DFT results

CdPbHg₂Se₄ [P3m1], periodic 1/1 multilayer by GGA-PBE => orientationally averaged effective hole mass (harmonic average) 0.233 m₀
Sn₄SSe₃ [Pm] by rev-vdW-DF2 => atomic volume 26.6 Å³/atom
matlockite-type BaFBr by GGA-PBE => atomic volume 26.1 Å³/atom; vs measured: volume 25.20 Å³/atom (diffraction)
silicon carbide [P-6m2] by GFN1-xTB (tight binding) => CBM effective mass 0.84 m₀; vs measured: SiC (alpha, wurtzite, P63mc): electron mass 0.6 m_e (300 K)
ZrSnS₃Te [P1], periodic 1/1 multilayer by r²SCAN => atomic volume 33.0 Å³/atom
K₄Cl₂IBr [P2/m], periodic 3/3 multilayer by PBE0@PBE => calculated energy gap 5.95 eV
TaNbCS [Imm2] by PBE+rVV10L (remark: doubtful: it includes the strain energy of another functional's geometry) => enthalpy of formation -0.70 eV/atom
YBiSc₂O₆ [P-3m1], periodic 1/1 multilayer by GGA-PBE => enthalpy of formation -2.93 eV/atom
alpha-cristobalite aluminum phosphate by GGA-PBE => atomic volume 14.0 Å³/atom; vs measured: AlPO4 (P3121): volume 12.89 Å³/atom (diffraction)
cadmium fluoride, two-dimensional crystal, two monolayers stacked with a 180° twist, fluorine above fluorine by PBE+D3(BJ) => bilayer binding energy 0.102 J/m2
indium monosulfide, two-dimensional crystal, bilayer, 180° twist, S on top of In by r²SCAN => EA 4.51 eV
Mn₂FeCoPt₂Ni₂ [P4mm], periodic 1/1 multilayer by r2SCAN+rVV10 => N(E) within ~0.4 eV of EF 0.623 states/eV per atom, spin polarization around the Fermi energy -49.88 %, largest local magnetic moment (spin contribution) 3.761 μB
TiTe2, sheet by PBE+D3(BJ) => N(E) within ~0.2 eV of EF 0.495 states/eV per atom
ZrSi₂CGe₂ [Imm2] by GGA-PBE => atomic volume 19.1 Å³/atom
Pd₂GeSi [Pmn2₁] by WC (remark: doubtful: it includes the strain energy of another functional's geometry) => enthalpy of formation -0.52 eV/atom
AgAuYTlO₄ [P3m1], periodic 1/1 multilayer by GGA-PBEsol => atomic volume 16.2 Å³/atom